First-principles data

PBEsol gives Ta₂Ni₃P₃ in Amm2 an atomic volume of 13.5 Å³ per atom. r2SCAN+rVV10 gives KSbBr4 in P2/c an atomic volume of 34.1 Å³ per atom. perturbation theory for the Raman spectrum (r2SCAN, on rev-vdW-DF2's modes) predicts that stannous bromide in Pnma has a Raman scattering efficiency of the strongest peak above 50 cm⁻¹ of 2203.0 10⁻⁹ per cm and steradian, a combined scattering efficiency of all Raman peaks above 50 cm⁻¹ (longitudinal optical phonons omitted) of 5813.2 10⁻⁹ per cm and steradian and a contribution of the strongest Raman mode to the total peak area above 50 cm⁻¹ (without longitudinal optical modes) of 38 %. PBE, from the optical spectrum predicts that SrPd2Bi2 in P4/nmm (wavelength: 633, thickness: 10) has a Drude plasma frequency of 3.78 eV. r2SCAN predicts that CsBiF6 in R-3 has a density of 5.06 g/cm³, an E_compound − E_competing phases of -128 meV per atom and a crystal binding energy relative to isolated atoms of 3.44 eV per atom. r2SCAN+U gives InCrO3 in R-3 a heat of formation of -2.12 eV per atom. r2SCAN predicts that L12 MgPt₃ has an atomic volume of 15.2 Å³ per atom. Experiment gives MgPt3 (P4/mmm) a volume of 14.00 Å³/atom (diffraction). PBEsol, Reuss's bound at 300 K gives skutterudite LaRu₄As₁₂ a bulk modulus in the Reuss approximation at room temperature calculated with the PBEsol functional of 134.4 GPa. a calculation of effective masses (r2SCAN on HSE06's structure, without spin-orbit coupling) gives TeO2 in P21/c a smallest principal effective mass of holes of 0.799 m_0, a maximum eigenvalue of the hole effective-mass tensor of 3.062 m_0 and a splitting between the top two valence bands at the VBM of 0.29 eV. r2SCAN predicts that Lu6YOs3 in Pmma (no spin) has a density of 11.80 g/cm³, a crystal binding energy relative to isolated atoms of 5.74 eV per atom and a D(E_F) of 0.464 per eV per atom. r2SCAN+rVV10 predicts that lead dibromide in R3̄m has an atomic volume of 35.2 Å³ per atom. Experimentally, PbBr2 (Pnma) has a volume of 30.32 Å³/atom (diffraction). vdW-DF-cx predicts that Zr₂AsTe₂ in R3̄m has an atomic volume of 25.1 Å³ per atom. rev-vdW-DF2 gives potassium triiodide in C2/m an atomic volume of 43.4 Å³ per atom. LDA gives LiSnSb in F-43m a heat of formation of -0.25 eV per atom. r2SCAN+rVV10 gives Ba2P7Br in P21/m a τ_4ph⁻¹/τ_tot⁻¹ for heat-carrying modes (r2SCAN-BTE, T = 300 K) of 14 % and a maximum directional lattice thermal conductivity at room temperature from the Boltzmann transport equation with r2SCAN of 1.30 W/m-K. r2SCAN+rVV10 gives rhombohedral arsenic(III) telluride a calculated E_gap of 0.30 eV. When As2Te3 (amorphous) is measured, the optical gap is 0.82 eV (298 K, Tauc gap). r2SCAN+rVV10 predicts that Li₂SeI₆ in C2/m (remark: without LO-TO splitting) has a maximum zone-center phonon frequency (no LO-TO splitting) of 321 1/cm. r2SCAN, quasi-harmonic to first order gives Th₂Os₃Al₉ in Cmcm a r2SCAN-calculated average linear thermal expansivity at room temperature of 8.0 10⁻⁶/K, a linear thermal expansivity α averaged from 300 K to 1000 K using the r2SCAN meta-GGA of 8.7 10⁻⁶/K, a mode-averaged Grüneisen parameter at room temperature calculated with the r²SCAN functional of 1.57 and a r2SCAN thermal pressure coefficient at room temperature of 3.39 MPa/K. r2SCAN+U gives Li₁₁V₂O₄F₉ in R3̄m an atomic volume of 8.3 Å³ per atom. optB86b-vdW gives PdTeSe in P3m1 a calculated E_gap of 0.00 eV. r2SCAN predicts that ReRhPt in Pnma has a density of 18.66 g/cm³, an E_compound − E_competing phases of 6 meV per atom, a crystal binding energy relative to isolated atoms of 6.33 eV per atom and a D(E_F) of 0.69 per eV per atom. HSE06 predicts that BaLaAlO4 in I4mm has a calculated minimum vertical gap between the valence and conduction bands of 4.30 eV. r2SCAN predicts that Ni2CoWO6 in R3 has a density of 7.39 g/cm³, an E_compound − E_competing phases of 69 meV per atom and a crystal binding energy relative to isolated atoms of 5.50 eV per atom. r2SCAN predicts that Zn2Pt3O8 in C2/m has an atomic volume of 12.0 Å³ per atom.